DFT results

Calculations on Ca2CdO3 (Immm) with HSE yield a cell volume per atom of 13.5 A^3/atom. With r²SCAN, we obtain for CaAu2Si2 (I4/mmm) an a-axis length of 4.332 Å, a lattice parameter c of 10.05 Å, a density ρ of 8.636 g/cm³, a mean distance to the closest neighbouring atom of 2.601 Å and a shortest interatomic distance of 2.311 Å. In the lab, it shows a = 4.32, c = 10.02 Å (diffraction). With GGA-PBEsol, we obtain for a (11-20)-oriented trigonal BaMgAu2Al2 surface (P-3m1) (film 9.0 angstroms in thickness) a workfunction of 3.59 eV. Calculations on orthorhombic ZrMo2B4 (Immm) with GGA-PBEsol yield a compression modulus of 294 GPa. Calculations on neutral interstitial Cu (Cu_i) in cubic Cu6BiO8 (Fm-3m) (cell size N_atoms = 30) with r2SCAN+D3(BJ) yield an electronic density of states near the Fermi level (within about 0.4 eV) of 0.573 states/eV per atom. With GGA-PBEsol, we obtain for Ti3RuCu2 (P4/mmm) an electronic density of states near the Fermi level (within about 0.4 eV) of 0.972 states/eV per atom, a degree of spin polarisation around E_F of 1.95 % and a maximum local spin moment of 0.527 μB. Calculations on a neutral vacancy on the Cs sublattice (VCs) in orthorhombic Cs2ZnS2 (Ibam) (cell size N_atoms = 30) with HSE yield a computed maximum gap around the Fermi energy of 2.957 eV, a computed occupied-unoccupied gap of 0.548 eV, a net spin magnetisation per cell of 1 μB and a maximum local spin moment of 0.295 μB. With PET-OMat-S (machine-learned potential), we obtain for tetragonal VIr2 (I41/amd) a cell volume per atom of 14.1 A^3/atom. Calculations on a neutral Hf-on-Pt antisite defect (HfPt) in cubic Hf6PtSn (Pm-3) (cell size N_atoms = 32) with r2SCAN+SOC yield an electronic density of states near the Fermi level (within about 0.4 eV) of 1.037 states/eV per atom. With GGA-PBEsol, we obtain for a Fe-on-Mn substitution (FeMn) in cubic ScHfMn4 (F-43m) (1 in every 16 substituted) a substitution energy E_sub of -0.13 eV. Calculations on a neutral Ir-on-S antisite defect (IrS) (site 2 of 2) in monoclinic CuIrS2 (P21/m) (32-atom cell, μ_i = μ_i(pure element)) with PET-OMat-S (machine-learned potential) yield an E_form of 3.62 eV. Calculations on a (010)-oriented orthorhombic NbPtSi surface (Pnma) (film 7.6 angstroms in thickness) with r2SCAN+SOC (remark: doubtful: it includes the strain energy of another functional's geometry) yield a specific surface energy of 2.44 J m-2. With DFT-LDA, we obtain for a neutral vacancy on the Te sublattice (VTe) in orthorhombic ordered PbSe0.5Te0.5 (Pmm2) (32-atom cell, μ_i = μ_i(pure element)) an E_form of 1.93 eV. With WC, we obtain for a neutral vacancy on the Sn sublattice (VSn) in monoclinic PbSnSeTe (P2/m) (32-atom cell, μ_i = μ_i(pure element)) (remark: doubtful: it includes the strain energy of another functional's geometry) an E_form of 1.60 eV. Calculations on monoclinic ordered La4AlSbSe0.5S1.5 (C2/m) with HSE12s yield an electronic density of states near the Fermi level (within about 0.4 eV) of 0.401 states/eV per atom. With r²SCAN, we obtain for tetragonal RhPd2 (I4/mmm) an a-axis length of 2.736 Å and a lattice parameter c of 11.78 Å. With GGA-PBEsol, we obtain for a Ge-on-As substitution (GeAs) (next to 1 As and 3 Re) in cubic Re3As7 (Im-3m) (1 in every 28 substituted) a substitution energy E_sub of -0.61 eV. Calculations on a Mg-on-Ag substitution (MgAg) in monoclinic SrScAgTe3 (P21/m) (1 in every 4 substituted) with r2SCAN+D3(BJ) yield a computed maximum gap around the Fermi energy of 0.883 eV and a computed occupied-unoccupied gap of 0.000 eV. With HSE, we obtain for a neutral Zr-on-Nb antisite in Zr3Nb2Ge3 (P63/mcm) (32-atom cell) an electronic density of states near the Fermi level (within about 0.4 eV) of 0.431 states/eV per atom. Calculations on an In-on-Mg substitution (InMg) in wolframite-type magnesium wolframate (P2/c) (1 in every 4 substituted) with AM05 (remark: doubtful: it includes the strain energy of another functional's geometry) yield a substitution energy E_sub of 3.94 eV. With DFT-LDA, we obtain for a two-dimensional (2D) nanosheet of hexagonal zirconium(IV) selenide (P63mc) (layer number N = 1) (remark: doubtful: the gap is so narrow that the bands may be inverted) a CBM effective mass of 0.32 m_0. Calculations on tetragonal BaAuIn3 (I4mm) with v2-sregTM yield an electronic density of states near the Fermi level (within about 0.2 eV) of 0.411 states/eV per atom. Calculations on a (001)-oriented tetragonal Cd4SnS5 surface (I4/mmm) (film 13.6 angstroms in thickness) with r²SCAN yield a mean distance to the closest neighbouring atom of 2.676 Å, a separation of the film's two opposite outermost atomic planes of 11.14 Å and a shortest interatomic distance of 2.635 Å. Calculations on a neutral Fe-on-S antisite defect (FeS) in tetragonal FeNi2S4 (I41/amd) (cell size N_atoms = 28) with PBEsol+DMFT yield a largest long-lived d-shell local moment in the paramagnetic state of 3.025 μB and a max. d-shell μ_inst of 3.108 μB.